DFT results

NbAsP (Cm), external pressure of 4 GPa by DFT (PBEsol) → volume per atom 16 Å^3/atom
Zn3STe2 (C222), biaxially strained by +2.4% in the (001) plane by Stillinger-Weber (force field) → volume per atom 26 Å^3/atom
ordered Cd0.5Zn0.5Se0.5Te0.5 (P3m1) by Stillinger-Weber (force field) (remark: without LO-TO splitting) → highest phonon wavenumber at q = 0 (without LO–TO splitting) 297 cm-1
Co3NiSi8 (C2/m), +1% [010] uniaxial strain by r²SCAN+rVV10 → density of states within about 0.4 eV of the Fermi energy 0.264 states/eV per atom
NbMo2ReS8 (Imm2) by PET-MAD-S 1.6+D3(BJ) (machine-learned potential) → lowest q = 0 optical phonon frequency ν_opt (minus sign if imaginary) 33.22 cm-1
α-tin, external pressure of 3 GPa by DFT (r2SCAN) (remark: doubtful) → density of states within about 0.2 eV of the Fermi energy 0.020 states/eV per atom
SnO, sheet, +1% uniaxial strain in its plane, at right angles to a shortest lattice vector by HSE06@PBE → calculated VBM–CBM gap 3.3 eV
ordered GaP0.6As0.4 (R3m) by r²SCAN0+D4 → calculated VBM–CBM gap 2.7 eV [expt.: GaP0.6As0.4 (alloy, F-43m): band gap = 2.1 eV (300 K)]